Computed values

ZrS3 (space group P21/m), +1% uniaxial strain along [100]; r2SCAN+D3(BJ) (remark: without LO-TO splitting); highest-frequency Γ mode without LO–TO splitting 541 cm⁻¹ [expt.: unstrained ZrS3 (P21/m): highest zone-centre phonon 530 cm⁻¹ (Raman)]
WNbAs2P2 (space group Cm); r²SCAN; N(E) within ~0.2 eV of EF 0.421 states/eV per atom
InGa2Al2As5 (space group R3m); HSE06; calculated minimum vertical band gap 1.244 eV
BaAuSeF (space group P4/nmm, No. 129); DD-RSH-CAM; calculated minimum vertical band gap 1.515 eV
CuAgAl2Se2Te2 (space group P1); HSE06; maximum phonon frequency at Γ (simulation cell) 354.8 cm⁻¹; ΔE_mix vs. Cc CuAlSeTe and Cc AgAlSeTe 7.588 meV atom⁻¹
RbZnSb (space group P-6m2, No. 187); GGA-PBEsol (remark: without LO-TO splitting); highest-frequency Γ mode without LO–TO splitting 205 cm⁻¹
TaRuBi (space group F-43m, No. 216); GGA-PBEsol; elastic stiffness c44 52.37 GPa; isotropic Poisson ratio (VRH) 0.350; speed of sound (longitudinal, polycrystalline) 4.319 km s⁻¹; shear sound speed (polycrystalline) 2.073 km s⁻¹; Debye temperature from elastic constants 254.7 K
WMoCoAl (space group F-43m, No. 216); r²SCAN; N(E) within ~0.2 eV of EF 0.174 states/eV per atom; ⟨vF⟩ 3.057 10⁵ m/s
RuPt2 (space group C2/m, No. 12); HSEsol; N(E) within ~0.4 eV of EF 0.831 states/eV per atom
27R-silicon carbide, -1.5% axial strain in the [1-100] direction; GW (G0W0 from r2SCAN); calculated minimum vertical band gap 4.148 eV [expt.: unstrained SiC (cubic, F-43m): smallest direct gap 6.0 eV (300 K)]
Co2NiIn2 (space group R3m); PET-OMat-S (machine-learned potential) (remark: without LO-TO splitting); highest-frequency Γ mode without LO–TO splitting 210 cm⁻¹
CaLiSb (space group I4/mmm, No. 139); HSE06; atomic volume 26.3 Å3/atom
Cu4ZrS4 (space group I-42m, No. 121), under biaxial strain of -1.6% in the (110) plane; r²SCAN (remark: without LO-TO splitting); highest-frequency Γ mode without LO–TO splitting 448 cm⁻¹
NbNS (space group Immm, No. 71); GGA-PBEsol; Debye temperature from elastic constants 519.2 K
Al7P4Sb2As (space group P1, No. 1); r²SCAN; static relative permittivity 10.5
CsK2TlCl4 (space group P2/m); AK13; calculated bandgap 6.16 eV
MgBe2P2 (space group P-3m1, No. 164); PET-OMat-S+D3(BJ) (machine-learned potential); atomic volume 13.7 Å3/atom
TiAg5 (space group P-62m, No. 189), lattice parameters set to ScAg5 values; GGA-PBEsol; bulk resistivity at room temperature 28.3 μΩ·cm
PtNi3Al4 (space group Im-3m, No. 229); PET-OMat-S (machine-learned potential); enthalpy of formation -0.71 eV/atom
W4Se5STe2 (space group P1, No. 1); rVV10; softest optical mode frequency at q = 0 (negative if unstable) 81.20 cm⁻¹
MgZnPtO4 (space group Imma, No. 74); SevenNet-l3i5 (machine-learned potential); enthalpy of formation -1.44 eV/atom
copper(II) sulfide (space group P63mc, No. 186), under biaxial strain of -1.2% in the (0001) plane; r²SCAN; softest optical mode frequency at q = 0 (negative if unstable) 26.84 cm⁻¹
La2PbTiO6 (space group R-3, No. 148); MACE-MPA-0 (machine-learned potential); bulk modulus 97 GPa
HgZn3S2Te2 (space group R3m, No. 160); Stillinger-Weber (force field); isotropic shear modulus μ (Hill approximation) 27.19 GPa; Young's modulus (Voigt–Reuss–Hill average) 73.90 GPa; elastic stiffness c11 144.1 GPa; elastic stiffness c12 77.02 GPa; elastic stiffness c13 61.62 GPa; elastic stiffness c33 109.7 GPa